DFT results

r2SCAN with independent particles and HSE06's gap, where absorption reaches 1 per μm predicts that perovskite BaSnO₃ (based on the r2SCAN crystal structure) (remark: by direct transitions alone, 0.46 eV above the indirect gap) has a calculated optical gap of 2.97 eV. Measurements on BaSnO3 (Pm-3m) find a band gap of 3.1 eV (perovskite).
rev-vdW-DF2 gives B33 ZrNi a ΔEf of -0.50 eV/atom. As measured, it has a formation enthalpy of -101 kJ/mol (give or take 0.016, by direct synthesis calorimetry).
DFT (PBE) gives monoclinic ZrO2 (space group P21/c) an a of 5.190 angstrom, a b-axis length of 5.242 angstrom, a c of 5.379 angstrom and a ∠(a, c) of 99.68 °. As measured, ZrO2 (P21/c) has a = 5.151, b = 5.212, c = 5.317 Å (high-resolution neutron powder diffraction, on the paper's own axes).
BEEF-vdW gives L12 Cu₃Au (space group Pm3̄m, no. 221) a bulk modulus B0 of 123 GPa. When it is measured, the bulk modulus is 152 GPa.
r2SCAN+D3 predicts that HgCdSBr (space group Cmmm, no. 65) has a mean atomic volume of 26.9 Å³/atom.
r2SCAN0 gives Fe₂BP₃O₁₂ (space group P6₃/m, no. 176) a spin moment per Fe atom of 4.12 Bohr magnetons.
optB86b-vdW predicts that URu₂Si₂ (space group I4/mmm, no. 139) has a spin moment per U atom of 1.77 Bohr magnetons. Experimentally, it has an ordered moment of 0.03 μB (for U, approximate saturation moment).
optB86b-vdW predicts that tetragonal MgH₂ has an a of 4.505 angstrom and a c of 3.008 angstrom. In the lab, it shows a = 4.518, c = 3.023 Å (300 K, synchrotron powder XRD).
HSEsol gives OsO2 (space group P42/mnm) a mean atomic volume of 10.5 Å³/atom. Experimentally, it has a volume of 10.75 Å³/atom (diffraction).
AM05 predicts that L21 Cu₂MnAl has an a of 5.844 angstrom. As measured, it has a = 5.95 Å (L21, 298 K).
r2SCAN meta-GGA gives Tl₆SI₄ (space group P4/mnc, no. 128) an a of 9.330 angstrom and a c of 9.807 angstrom. When it is measured, a = 9.176, c = 9.588 Å (293 K, diffraction).
HSE06 hybrid DFT gives double perovskite Ba₂EuSbO₆ (remark: in its own antiferromagnetic order) a magnetic moment per atom of 0.00 μ_B/atom.
OFR2 gives rock salt NbC a mean atomic volume of 11.2 Å³/atom. Experimentally, it has a volume of 11.16 Å³/atom (diffraction).
DFT (PBEsol) predicts that corundum-type V₂O₃ (space group R3̄c, no. 167) has a spin moment per V atom of 0.81 Bohr magnetons. When V2O3 (R-3c) is measured, the ordered moment is 1.2 μB (for V).
optB86b-vdW gives pyrochlore Yb₂Ti₂O₇ a magnetic moment per atom of 0.18 μ_B/atom.
LAK predicts that L12 ZrRh₃ (space group Pm3̄m, no. 221) has a second-order elastic constant C33 of 291 GPa, a second-order elastic constant C44 of 131 GPa and a second-order elastic constant C66 of 131 GPa.